DFT results

PBEsol on HSE06 bands+SOC gives ordered Sc₀.₅Ga₀.₅N (space group No. 166) (uniaxial strain ε = +1.6% along [112̄0]) (remark: doubtful: the k-mesh, or the interpolation on it, may be too coarse) a direction-averaged μe at room temperature of 218.1 cm2/V·s, a longitudinal electron mobility (parallel to stress, 300 K) of 208.8 cm2/V·s, a mean electron mobility transverse to the applied stress at room temperature of 222.8 cm2/V·s, a μh (300 K, directional average) of 89.89 cm2/V·s, a hole mobility along the stress direction at room temperature of 37.12 cm2/V·s and a mean hole mobility transverse to the applied stress at room temperature of 116.3 cm2/V·s.
PBEsol on HSE06 bands+SOC gives GeSi₂ (space group No. 156) (uniaxial strain ε = +2.4% along [0001]) (remark: doubtful) a direction-averaged μe at room temperature of 683.3 cm2/V·s, a longitudinal electron mobility (parallel to stress, 300 K) of 855.1 cm2/V·s, a mean electron mobility transverse to the applied stress at room temperature of 597.4 cm2/V·s and a hole mobility along the stress direction at room temperature of 771.1 cm2/V·s.
PBEsol on HSE06 bands+SOC predicts that BeCN₂ (space group No. 119) (biaxially strained by +4.5% in the (001) plane) has a direction-averaged μe at room temperature of 96.55 cm2/V·s, an average in-plane electron mobility at room temperature (strain plane) of 41.35 cm2/V·s, an out-of-plane component of the electron mobility μn under in-plane strain (300 K) of 207.0 cm2/V·s, a μh (300 K, directional average) of 87.18 cm2/V·s and a μp normal to the strained plane at room temperature of 172.6 cm2/V·s.
PBEsol on HSE06 bands+SOC predicts that BeZnSeTe (space group No. 25) (uniaxial strain ε = +0.5% along [001]) has a direction-averaged μe at room temperature of 357.3 cm2/V·s, a longitudinal electron mobility (parallel to stress, 300 K) of 343.6 cm2/V·s, a mean electron mobility transverse to the applied stress at room temperature of 364.1 cm2/V·s, a μh (300 K, directional average) of 195.7 cm2/V·s, a hole mobility along the stress direction at room temperature of 145.5 cm2/V·s and a mean hole mobility transverse to the applied stress at room temperature of 220.9 cm2/V·s.
PBEsol on HSE06 bands+SOC gives BSe (space group R-3m) (-2% biaxial strain in the (0001) plane) a direction-averaged μe at room temperature of 612.1 cm2/V·s, an average in-plane electron mobility at room temperature (strain plane) of 664.1 cm2/V·s, an out-of-plane component of the electron mobility μn under in-plane strain (300 K) of 508.0 cm2/V·s and an average μh in the strain plane at room temperature of 127.3 cm2/V·s.
PBEsol on HSE06 bands+SOC predicts that YGa₂AlN₄ (space group No. 6) has a direction-averaged μe at room temperature of 661.9 cm2/V·s and a μh (300 K, directional average) of 22.14 cm2/V·s.
PBEsol on HSE06 bands+SOC predicts that zinc oxide (ZnO) (space group No. 108) (biaxially strained by -3% in the (110) plane) has a direction-averaged μe at room temperature of 173.9 cm2/V·s, an average in-plane electron mobility at room temperature (strain plane) of 160.9 cm2/V·s and an out-of-plane component of the electron mobility μn under in-plane strain (300 K) of 199.9 cm2/V·s. When unstrained ZnO (wurtzite, P63mc) is measured, the electron mobility is 200 cm²/(V s) (bulk).
PBEsol on HSE06 bands+SOC gives BeZnSe₂ (space group No. 160) (uniaxial strain ε = +1% along [0001]) a direction-averaged μe at room temperature of 195.0 cm2/V·s, a longitudinal electron mobility (parallel to stress, 300 K) of 229.1 cm2/V·s, a mean electron mobility transverse to the applied stress at room temperature of 178.0 cm2/V·s, a μh (300 K, directional average) of 125.8 cm2/V·s, a hole mobility along the stress direction at room temperature of 50.59 cm2/V·s and a mean hole mobility transverse to the applied stress at room temperature of 163.3 cm2/V·s.
PBEsol on HSE06 bands+SOC gives CaMgS₂ (space group No. 123) a direction-averaged μe at room temperature of 71.37 cm2/V·s, an electron mobility in the ab plane at room temperature of 67.30 cm2/V·s, a μn (∥ c, T = 300 K) of 79.52 cm2/V·s, an average in-plane electron mobility at room temperature (strain plane) of 67.30 cm2/V·s and an out-of-plane component of the electron mobility μn under in-plane strain (300 K) of 79.52 cm2/V·s.
PBEsol on HSE06 bands+SOC predicts that NbRuAs (space group No. 216) has a direction-averaged μe at room temperature of 544.2 cm2/V·s and a μh (300 K, directional average) of 140.5 cm2/V·s.
PBEsol on HSE06 bands+SOC gives ordered Rb₀.₅Na₀.₅LiSe (space group No. 99) a direction-averaged μe at room temperature of 69.19 cm2/V·s, an electron mobility in the ab plane at room temperature of 70.86 cm2/V·s and a μn (∥ c, T = 300 K) of 65.87 cm2/V·s.
PBEsol on HSE06 bands+SOC gives ordered Mg₀.₅Zn₀.₅O (space group No. 160) (at 4 GPa) a direction-averaged μe at room temperature of 212.6 cm2/V·s, an electron mobility in the ab plane at room temperature of 214.1 cm2/V·s and a μn (∥ c, T = 300 K) of 209.6 cm2/V·s.
PBEsol on HSE06 bands+SOC predicts that MoSTe (space group No. 160) (biaxially strained by -1% in the (0001) plane) (remark: doubtful) has a direction-averaged μe at room temperature of 119.7 cm2/V·s, an average in-plane electron mobility at room temperature (strain plane) of 117.9 cm2/V·s, an out-of-plane component of the electron mobility μn under in-plane strain (300 K) of 123.4 cm2/V·s and a μp normal to the strained plane at room temperature of 54.21 cm2/V·s.
PBEsol on HSE06 bands+SOC predicts that ordered AlP₀.₅As₀.₅ (space group No. 115) (at 8 GPa) has a direction-averaged μe at room temperature of 948.1 cm2/V·s, an electron mobility in the ab plane at room temperature of 803.2 cm2/V·s, a μn (∥ c, T = 300 K) of 1238 cm2/V·s, a μh (300 K, directional average) of 195.0 cm2/V·s and a basal-plane μp at room temperature of 204.7 cm2/V·s.
PBEsol on HSE06 bands+SOC predicts that Ga₂AlP₃ (space group No. 156) has a direction-averaged μe at room temperature of 321.9 cm2/V·s, an electron mobility in the ab plane at room temperature of 319.9 cm2/V·s, a μn (∥ c, T = 300 K) of 325.9 cm2/V·s, an average in-plane electron mobility at room temperature (strain plane) of 319.9 cm2/V·s, an out-of-plane component of the electron mobility μn under in-plane strain (300 K) of 325.9 cm2/V·s and a μh (300 K, directional average) of 185.9 cm2/V·s.
PBEsol on HSE06 bands+SOC predicts that wurtzite beryllium oxide (space group No. 186) has a direction-averaged μe at room temperature of 454.1 cm2/V·s, an electron mobility in the ab plane at room temperature of 447.1 cm2/V·s and a μn (∥ c, T = 300 K) of 468.2 cm2/V·s.
PBEsol on HSE06 bands+SOC gives wurtzite aluminum antimonide (biaxially strained by +1.5% in the (0001) plane) a direction-averaged μe at room temperature of 1505 cm2/V·s, an average in-plane electron mobility at room temperature (strain plane) of 2088 cm2/V·s, an out-of-plane component of the electron mobility μn under in-plane strain (300 K) of 338.4 cm2/V·s, a μh (300 K, directional average) of 368.0 cm2/V·s, an average μh in the strain plane at room temperature of 374.6 cm2/V·s and a μp normal to the strained plane at room temperature of 355.0 cm2/V·s. Experimentally, unstrained AlSb (F-43m) has an electron mobility of 200 cm²/(V s) (295 K, Hall mobility). Experimentally, unstrained AlSb (cubic, F-43m) has a hole mobility of 400 cm²/(V s).
PBEsol on HSE06 bands+SOC predicts that GaAl₂NP₂ (space group No. 8) has a direction-averaged μe at room temperature of 379.5 cm2/V·s and a μh (300 K, directional average) of 178.0 cm2/V·s.
PBEsol on HSE06 bands+SOC gives ordered BeS₀.₅Se₀.₅ (space group No. 115) (uniaxial strain ε = -1.6% along [110]) a direction-averaged μe at room temperature of 662.6 cm2/V·s, a longitudinal electron mobility (parallel to stress, 300 K) of 497.2 cm2/V·s, a mean electron mobility transverse to the applied stress at room temperature of 745.3 cm2/V·s, a μh (300 K, directional average) of 307.2 cm2/V·s, a hole mobility along the stress direction at room temperature of 344.8 cm2/V·s and a mean hole mobility transverse to the applied stress at room temperature of 288.4 cm2/V·s.
PBEsol on HSE06 bands+SOC gives InAlN2 (space group I-42d) a direction-averaged μe at room temperature of 702.4 cm2/V·s, an electron mobility in the ab plane at room temperature of 734.9 cm2/V·s, a μn (∥ c, T = 300 K) of 637.3 cm2/V·s, a longitudinal electron mobility (parallel to stress, 300 K) of 637.3 cm2/V·s, a mean electron mobility transverse to the applied stress at room temperature of 734.9 cm2/V·s and a μh (300 K, directional average) of 39.48 cm2/V·s.
PBEsol on HSE06 bands+SOC gives Si₄C₃Ge (space group No. 121) (uniaxial strain ε = -0.8% along [001]) (remark: doubtful) a direction-averaged μe at room temperature of 2544 cm2/V·s, a longitudinal electron mobility (parallel to stress, 300 K) of 1679 cm2/V·s, a mean electron mobility transverse to the applied stress at room temperature of 2976 cm2/V·s, a μh (300 K, directional average) of 207.2 cm2/V·s, a hole mobility along the stress direction at room temperature of 162.6 cm2/V·s and a mean hole mobility transverse to the applied stress at room temperature of 229.5 cm2/V·s.
PBEsol on HSE06 bands+SOC predicts that ScInN2 (space group C2/m) has a direction-averaged μe at room temperature of 246.6 cm2/V·s.
PBEsol on HSE06 bands+SOC predicts that ordered Ge₀.₁₂₅Si₀.₈₇₅ (space group No. 156) (biaxially strained by -0.5% in the (101̄0) plane) has a direction-averaged μe at room temperature of 682.0 cm2/V·s, an average in-plane electron mobility at room temperature (strain plane) of 373.3 cm2/V·s and an out-of-plane component of the electron mobility μn under in-plane strain (300 K) of 1300 cm2/V·s.
PBEsol on HSE06 bands+SOC gives ScGaAlN₃ (space group No. 107) (uniaxial strain ε = +1.6% along [001]) a direction-averaged μe at room temperature of 252.1 cm2/V·s, a longitudinal electron mobility (parallel to stress, 300 K) of 0.974 cm2/V·s, a mean electron mobility transverse to the applied stress at room temperature of 377.7 cm2/V·s, a μh (300 K, directional average) of 189.5 cm2/V·s, a hole mobility along the stress direction at room temperature of 72.12 cm2/V·s and a mean hole mobility transverse to the applied stress at room temperature of 248.2 cm2/V·s.
PBEsol on HSE06 bands+SOC gives 2H-WS2 (space group P63/mmc) (at 4.5 GPa) a direction-averaged μe at room temperature of 340.0 cm2/V·s, an electron mobility in the ab plane at room temperature of 327.9 cm2/V·s, a μn (∥ c, T = 300 K) of 364.2 cm2/V·s, a μh (300 K, directional average) of 1569 cm2/V·s, a basal-plane μp at room temperature of 1950 cm2/V·s and a mobility of holes in the c direction at room temperature of 806.6 cm2/V·s.
PBEsol on HSE06 bands+SOC predicts that ordered Si₀.₅Ge₀.₅ (space group No. 51) (remark: doubtful) has a direction-averaged μe at room temperature of 639.1 cm2/V·s and a μh (300 K, directional average) of 2565 cm2/V·s.
PBEsol on HSE06 bands+SOC predicts that BeZnTe₂ (space group No. 160) (biaxially strained by -1.2% in the (0001) plane) has a direction-averaged μe at room temperature of 216.4 cm2/V·s, an average in-plane electron mobility at room temperature (strain plane) of 168.4 cm2/V·s, an out-of-plane component of the electron mobility μn under in-plane strain (300 K) of 312.5 cm2/V·s, a μh (300 K, directional average) of 357.8 cm2/V·s, an average μh in the strain plane at room temperature of 464.6 cm2/V·s and a μp normal to the strained plane at room temperature of 144.4 cm2/V·s.
PBEsol on HSE06 bands+SOC predicts that AgAlO2 (space group P63/mmc) has a direction-averaged μe at room temperature of 99.56 cm2/V·s, an electron mobility in the ab plane at room temperature of 59.65 cm2/V·s and a μn (∥ c, T = 300 K) of 179.4 cm2/V·s.
PBEsol on HSE06 bands+SOC predicts that ordered Sc₀.₂₅In₀.₂₅Al₀.₅N (space group No. 10) has a direction-averaged μe at room temperature of 136.8 cm2/V·s and a μh (300 K, directional average) of 87.43 cm2/V·s.
PBEsol on HSE06 bands+SOC predicts that ordered Sc₀.₅Al₀.₅N (space group No. 141) (biaxially strained by -0.75% in the (001) plane) has a direction-averaged μe at room temperature of 205.0 cm2/V·s, an average in-plane electron mobility at room temperature (strain plane) of 166.4 cm2/V·s, an out-of-plane component of the electron mobility μn under in-plane strain (300 K) of 282.3 cm2/V·s, a μh (300 K, directional average) of 117.6 cm2/V·s, an average μh in the strain plane at room temperature of 129.1 cm2/V·s and a μp normal to the strained plane at room temperature of 94.77 cm2/V·s.
PBEsol on HSE06 bands+SOC gives ZrRu₂Si (space group No. 225) (uniaxial strain ε = -2% along [001]) a direction-averaged μe at room temperature of 86.40 cm2/V·s, a longitudinal electron mobility (parallel to stress, 300 K) of 6.858 cm2/V·s, a mean electron mobility transverse to the applied stress at room temperature of 126.2 cm2/V·s, a μh (300 K, directional average) of 1446 cm2/V·s, a hole mobility along the stress direction at room temperature of 2433 cm2/V·s and a mean hole mobility transverse to the applied stress at room temperature of 953.1 cm2/V·s.
PBEsol on HSE06 bands+SOC predicts that AlBAs2 (space group P-4m2) (+1.6% uniaxial strain along [001]) has a direction-averaged μe at room temperature of 238.2 cm2/V·s, a longitudinal electron mobility (parallel to stress, 300 K) of 319.1 cm2/V·s, a mean electron mobility transverse to the applied stress at room temperature of 197.8 cm2/V·s, a μh (300 K, directional average) of 962.6 cm2/V·s and a mean hole mobility transverse to the applied stress at room temperature of 1025 cm2/V·s.